DFT results

Formula & Space group & Case & Method & Remark & Result & expt. \\
\hline
Ti2Fe4SnC & P4/mmm & under 10 GPa & DFT-LDA & - & atomic volume 11 Å^3/atom & - \\
Pt2Ni3 & I4/mmm & - & DFT (PBE) & - & D(E) averaged from about 0.2 eV below to about 0.2 eV above EF 1.614 states/eV per atom; degree of spin polarisation around EF -65.31 %; max. atomic spin moment ms 0.768 Bohr magnetons & - \\
SiGe & R-3m & +1% uniaxial strain along [11-20] & DFT (PBE) & - & c lattice constant 19.39 Å; ρ 3.761 g/cm3; ⟨dNN⟩ 2.398 Å; minimum first-shell coordination distance d_min of Ge 2.431 Å; longest Ge–neighbour distance in the first coordination sphere 2.496 Å; avg. transverse strain εT -0.194 % & - \\
SnGeTiSiO8 & Imm2 & - & RPBE & - & hole effective mass (harmonic mean over directions) 1.595 m₀ & - \\
titania & P3_121 & - & B3LYP & - & calculated electronic band gap 5.2 eV & TiO2 (anatase, I41/amd): band gap 3.2 eV (bulk) \\
La2PbSnSe6 & I4/m & - & DFT (PBE) & - & ρ 5.986 g/cm3; ⟨dNN⟩ 2.770 Å; cell length a 7.428 Å; c lattice constant 10.84 Å; Se-site bond distance averaged over the first neighbor shell 2.668 Å & - \\
cubic cesium lead tribromide & Pm-3m & - & DFT (PBEsol) & - & atomic volume 41 Å^3/atom & volume 40.45 Å³/atom (diffraction) \\
VSSe & - & sheet & DFT (PBEsol) & - & WF 5.7 eV & - \\
PbHgSSe & P4/mmm & on the lattice of PbCdSSe & DFT (PBEsol) & - & ⟨dNN⟩ 2.865 Å; mean distance d_avg of the 6 nearest atoms from the Hg site 2.882 Å & - \\
NbTi3O8 & C2/m & biaxial ε∥ = +1.2%, (100) plane & PET-MAD-S 1.6 (machine-learned potential) & - & elastic strain energy 2.525 meV/atom; mean in-plane stress σ∥ (positive = tensile) 3.178 GPa & - \\
NbAg & P4/mmm & - & r2SCAN meta-GGA & - & atomic volume 17 Å^3/atom & - \\
Ta4Co7Ni & C2/m & - & EAM (force field) & - & atomic volume 13 Å^3/atom & - \\
Mg2MnAs2O9 & I4cm & - & PBE+U & - & enthalpy of formation -2.1 eV/atom & - \\
IrPtAl2 & P4/mmm & - & DFT (PBEsol) & without LO-TO splitting & maximum zone-center phonon frequency (no LO-TO splitting) 399 cm^-1 & - \\
W3TaO8 & P2/m & - & DFT (PBE) & - & D(E) averaged from about 0.4 eV below to about 0.4 eV above EF 0.390 states/eV per atom; G_VRH 137.3 GPa; E_Hill 353.6 GPa & - \\
CsBiO3 & Pm-3m & under uniaxial strain of -1.6% in the [001] direction & DFT-LDA & - & atomic volume 16 Å^3/atom & - \\
SnS2 & P42/mnm & - & DFT (PBE) & - & atomic volume 25 Å^3/atom & - \\
ordered CaSnSe1.5Te1.5 & Cm & - & DFT (PBEsol) & - & mean distance d_avg of the 6 nearest atoms from the Sn site 3.061 Å & - \\
HfVTiN3 & P-3m1 & 33% unlike-species pairs, P-3m1 ordering & DFT (PBEsol) & - & ρ 9.082 g/cm3; ⟨dNN⟩ 2.117 Å; cell length a 3.037 Å; c lattice constant 14.62 Å & - \\
CuAc4HgGe2 & R-3m & keeping the LiAc4HgGe2 lattice & r2SCAN meta-GGA & - & D(E) averaged from about 0.2 eV below to about 0.2 eV above EF 0.914 states/eV per atom & - \\
Zr3CN & R-3 & biaxial ε∥ = -2%, (0001) plane & PW91 & - & D(E) averaged from about 0.2 eV below to about 0.2 eV above EF 0.697 states/eV per atom & - \\
Sr2Pb2As3Cl3 & Cm & - & DFT (PBE) & - & atomic volume 29 Å^3/atom & - \\
Ge3C & P3m1 & biaxial ε∥ = +0.8%, (0001) plane & DFT-LDA & - & D(E) averaged from about 0.2 eV below to about 0.2 eV above EF 0.190 states/eV per atom & - \\
MoReS6 & P4/m & at 4 GPa & DFT (PBE) & - & D(E) averaged from about 0.2 eV below to about 0.2 eV above EF 0.346 states/eV per atom & - \\
GeSSe & C2/m & - & DFT-LDA & - & atomic volume 20 Å^3/atom & - \\
rock-salt gallium(III) nitride & Fm-3m & - & optB88-vdW & without LO-TO splitting & maximum zone-center phonon frequency (no LO-TO splitting) 218 cm^-1 & GaN (F-43m): highest zone-centre phonon 552 cm⁻¹ \\
Cr3InN4 & Pm-3m & - & DFT (PBE) & not the ground state & lowest ω_opt(Γ) (< 0 if imaginary) -206.9 cm^-1 & - \\
CrFeB8 & P2/m & biaxial ε∥ = +2.4%, (001) plane & DFT (PBEsol) & - & longest B–neighbour distance in the first coordination sphere 2.280 Å; εzz (z normal to the (001) plane) -0.514 % & - \\
ordered Sn0.5Si0.5O2 & C2 & - & MACE-MPA-0 (machine-learned potential) & - & lowest ω_opt(Γ) (< 0 if imaginary) -29.23 cm^-1 & - \\
Ag3Sn4 & I4/mmm & on the lattice of Ag3In4 & DFT (PBEsol) & - & D(E) averaged from about 0.2 eV below to about 0.2 eV above EF 0.461 states/eV per atom & - \\
Zr3Si3N8 & P-6 & - & HSE03 & - & calculated lowest direct band-gap energy E_dir 3.000 eV & - \\
Y3Mn2Bi3O14 & R-3m & - & PBE+U & - & max. atomic spin moment ms 4.650 Bohr magnetons & - \\